First-principles data

| formula | space group | system | functional | remark | result | measured |
|---|---|---|---|---|---|---|
| orthorhombic GeIn3Sc4 | Pmm2, #25 | - | r2SCAN meta-GGA | - | volume 23.0 Å³ per atom | - |
| Pb2Al2O5 | Immm | - | r2SCAN meta-GGA | - | formation energy -1.97 eV per atom | - |
| monoclinic Mo3Ti4 | Cm, #8 | at 15 gigapascals | r2SCAN meta-GGA | - | volume 14.9 Å³ per atom | - |
| rhombohedral F6GeK2Mn | R-3, #148 | ↑↑ spin arrangement | mBEEF | - | net magnetic moment 0.50 μB per atom | - |
| monoclinic BiS6SbSc2 | Cm, #8 | - | TASK | - | computed smallest direct gap 1.967 eV | - |
| orthorhombic Ni2Sc2Zn | Immm, #71 | - | DFT-LDA | - | density of states within about 0.2 eV of the Fermi level 0.657 states/eV per atom | - |
| rhombohedral CaF6Ni | R-3, #148 | - | GGA-PBEsol | - | shear modulus (Hill average) 17.71 GPa; Young's modulus (Hill average) 43.10 GPa; elastic constant C11 44.46 GPa; elastic constant C12 2.53 GPa; elastic constant C13 21.87 GPa | - |
| tetragonal Ge2LaMnPt | I-4m2, #119 | (001)-plane biaxial strain: -2% | HSE06 hybrid DFT | - | computed band gap 0.00 eV | - |
| monoclinic Al4GaN8Sc3 | Cm, #8 | (010)-plane biaxial strain: -1% | MS-B86bl | doubtful | hole mass (harmonic mean over directions) 3.883 m_e | - |
| tetragonal As2BaMnO2SrZn2 | I4mm, #107 | (001)-plane biaxial strain: +0.5% | HSE06 hybrid DFT | - | computed band gap 0.00 eV | - |
| hexagonal Al2O3 | P63/mmc, #194 | - | MACE-MPA-0+D3(BJ) (machine-learned potential) | - | elastic constant C44 147.9 GPa; Poisson's ratio (Hill average) 0.278; longitudinal speed of sound in a polycrystal 10.15 km/s; transverse speed of sound in a polycrystal 5.628 km/s; elastic Debye temperature 892.5 K | Al2O3 (R-3c): longitudinal speed of sound 10.85 km/s (Voigt-Reuss-Hill average of measured elastic constants), transverse speed of sound 6229 m/s, or 6.229 km/s (ceramic, spark plasma sintered, about 99% dense, pulse-echo ultrasound); Al2O3 (phase not stated): Poisson's ratio 0.26 (298 K, approximate value), Debye temperature 1030 K (calorimetric, from low-temperature heat capacity) |
| monoclinic PtRh6 | C2/m, #12 | [010] axis strained uniaxially by -0.8% | r2SCAN meta-GGA | - | density of states within about 0.2 eV of the Fermi level 1.341 states/eV per atom; energy relative to the unstrained cell 0.839 meV/atom; uniaxial stress, positive in tension -2.459 GPa | - |
| orthorhombic F3P | Ama2, #40 | at 2 gigapascals | MACE-MPA-0+D3(BJ) (machine-learned potential) | doubtful: it relaxed to a cell whose proportions differ from the given one's by over 8% | volume 16.0 Å³ per atom | - |
| CuGaCl4 | I-4 | - | r2SCAN meta-GGA | without LO-TO splitting | highest zone-center phonon frequency 358 cm⁻¹ | - |
| orthorhombic Bi2GeO5 | Cmc21, #36 | - | B3PW91 | - | computed smallest direct gap 4.181 eV | Bi2GeO5 (orthorhombic, Cmc21): optical gap 3.35 eV (powder, nanostructure, from absorption edge near 370 nm, nanosheet microflowers, UV-vis diffuse reflectance) |
| KAuS2 | Cmcm | - | HSE06 hybrid DFT | - | mean electron effective mass 0.53 electron masses | - |
| orthorhombic Hg5Se5SnTe | Pmm2, #25 | - | PET-OMAD-S (machine-learned potential) | without LO-TO splitting | highest zone-center phonon frequency 165 cm⁻¹ | - |
| RuFeCoGa | F-43m | - | GGA-PBEsol | - | net magnetic moment 1.07 μB per atom | - |
| rhombohedral InS2Sb | R3m, #160 | - | rVV10 | - | computed smallest direct gap 0.495 eV | - |
| LaRu2FeO6 | R3 | +2.4% biaxial strain in the (0001) plane | GGA-PBEsol | doubtful | volume 11.4 Å³ per atom | - |
| tetragonal Ga2Ni9Zn | P4/mmm, #123 | - | PET-OMat-S (machine-learned potential) | without LO-TO splitting | highest zone-center phonon frequency 275 cm⁻¹ | - |
| triclinic C12H18Cd2Cl4N6S2 | P-1, #2 | - | HSE06+D3(BJ) | - | computed band gap 4.27 eV | - |
| wurtzite AlAs | P63mc, #186 | [0001] axis strained uniaxially by +2% | GFN1-xTB (tight binding) | - | volume 21.9 Å³ per atom | unstrained AlAs (F-43m): volume 22.67 Å³/atom (diffraction) |
| rhombohedral In2Se6Zn3 | R3, #146 | [11-20] axis strained uniaxially by +0.75% | GGA-PBEsol | - | mean electron effective mass 0.09 electron masses | - |